- Ni3 Pd1 Tl8 (space group Pm-3m): MACE-MPA-0 (machine-learned potential) volume 23.6 Å³ per atom
- β-Ti3Au (space group Pm-3n): LAK volume 17.0 Å³ per atom [measured: volume = 16.54 Å³/atom (diffraction)]
- Al3 Ga1 P3 Sb1 (space group Cm), at 2 GPa: GFN1-xTB (tight binding) volume 21.8 Å³ per atom
- C1 Ge3 Si6 Sn2 (space group Fmm2): GGA-PBEsol volume 21.5 Å³ per atom